DFT results

- hexagonal Pd2CuIn (P-6m2, hexagonal): DFT (r2SCAN) average volume per atom 16.0 A^3/atom
- trigonal BeZn2S2Se (P3m1, trigonal), (0001)-plane biaxial strain: +3%: PBEsol+U average volume per atom 19.5 A^3/atom
- CsCl-type TiRu, (110)-plane biaxial strain: +3%: PET-OMat-S (machine-learned potential) average volume per atom 15.1 A^3/atom; vs lab value: unstrained TiRu (Pm-3m): volume 14.47 Å³/atom (diffraction)
- L12 ScAl3 (Pm-3m): DFT (PBEsol) average volume per atom 16.9 A^3/atom
- rock-salt MgS (Fm-3m, cubic): r²SCAN+D3(BJ) average volume per atom 17.2 A^3/atom; vs lab value: volume 17.61 Å³/atom (diffraction)
- GaP, (001)-plane biaxial strain: +0.8%: PET-OMAD-S (machine-learned potential) average volume per atom 20.3 A^3/atom; vs lab value: unstrained GaP (F-43m): volume 20.24 Å³/atom (diffraction)
- BaCd2Sb2 (P-3m1): DFT (PBE) average volume per atom 33.7 A^3/atom
- L12 Au3Pd (Pm-3m, cubic): EAM (force field) average volume per atom 16.4 A^3/atom
- cubic VFeSb (F-43m, cubic), pressurized to 6 GPa: DFT (PBEsol) average volume per atom 15.1 A^3/atom
- CrB-type CaSi: DFT (r2SCAN) average volume per atom 23.7 A^3/atom; vs lab value: volume 24.22 Å³/atom (diffraction)
- tetragonal Ge2SiC (P-4m2, tetragonal): DFT (r2SCAN) average volume per atom 16.4 A^3/atom
- zinc-blende CdSe (F-43m), at 3 GPa: DFT (PBE) average volume per atom 28.1 A^3/atom; vs lab value: CdSe (P63mc) at ambient pressure: volume 28.05 Å³/atom (diffraction)
- V (Im-3m): BLYP average volume per atom 14.0 A^3/atom; vs lab value: volume 13.88 Å³/atom (diffraction)
- InN, (0001)-plane biaxial strain: +4.5%: GFN1-xTB (tight binding) average volume per atom 18.4 A^3/atom; vs lab value: unstrained InN (P63mc): volume 15.39 Å³/atom (diffraction)
- tetragonal LaVO4 (I41/amd): PET-OMAD-S (machine-learned potential) average volume per atom 15.5 A^3/atom; vs lab value: LaVO4 (P21/c): volume 13.90 Å³/atom (293 K, diffraction)
- L21 ScNi2Ga: PET-OMAD-S (machine-learned potential) average volume per atom 13.2 A^3/atom; vs lab value: volume 13.67 Å³/atom (diffraction)
- Al2PSb (P3m1): DFT (PBEsol) average volume per atom 24.6 A^3/atom
- trigonal WTaCSi (P3m1, trigonal): DFT (PBEsol) average volume per atom 13.0 A^3/atom
- cubic SrCd3O4 (Pm-3m, cubic): PBE+D3(BJ) average volume per atom 14.4 A^3/atom
- fcc Ca (Fm-3m, cubic): DFT (PBEsol) average volume per atom 40.6 A^3/atom; vs lab value: volume 43.34 Å³/atom (diffraction)
- Pt: DFT (PBEsol) average volume per atom 15.0 A^3/atom; vs lab value: volume 15.09 Å³/atom (diffraction)
- B2 CoAl (Pm-3m), -1% uniaxial strain along [001]: EAM (force field) average volume per atom 10.9 A^3/atom
- orthorhombic SnGeO4 (Cmmm, orthorhombic): PET-OMat-S (machine-learned potential) average volume per atom 11.2 A^3/atom
- tetragonal WTi3 (P4/mmm, tetragonal): PW91 average volume per atom 16.8 A^3/atom
- tetragonal K2PdBr4 (P4/mmm, tetragonal): DFT (LDA) average volume per atom 30.2 A^3/atom; vs lab value: volume 33.79 Å³/atom (diffraction)
- tetragonal Sc2InN3 (I4/mmm, tetragonal), (001)-plane biaxial strain: +1.5%: DFT (PBEsol) average volume per atom 11.9 A^3/atom
- L21 YPd2Sn: optB88-vdW average volume per atom 20.0 A^3/atom; vs lab value: volume 18.96 Å³/atom (diffraction)
- tetragonal Sr2ZnN2 (I4/mmm, tetragonal): MACE-MPA-0 (machine-learned potential) average volume per atom 19.4 A^3/atom; vs lab value: volume 19.24 Å³/atom (diffraction)
- SnSiO4 (Cmmm): DFT (r2SCAN) average volume per atom 9.9 A^3/atom
- tetragonal In4P3As (P-4m2, tetragonal): PET-MAD-S 1.6 (machine-learned potential) average volume per atom 26.4 A^3/atom
- Ruddlesden-Popper Sr2TiO4 (I4/mmm), -1% uniaxial strain along [001]: DFT (PBEsol) average volume per atom 13.4 A^3/atom; vs lab value: unstrained Sr2TiO4 (I4/mmm): volume 13.58 Å³/atom (diffraction)
- cubic HgTe (F-43m, cubic): DFT (PBE) average volume per atom 36.7 A^3/atom; vs lab value: volume 33.70 Å³/atom (diffraction)